First-principles data

According to PET-MAD-S 1.6 (machine-learned potential), α-Ti in P63/mmc (-0.8% biaxial strain in the (0001) plane) has a cell volume per atom of 17.3 Å3/atom. Experiment gives unstrained Ti (P63/mmc) a volume of 17.66 Å³/atom (diffraction).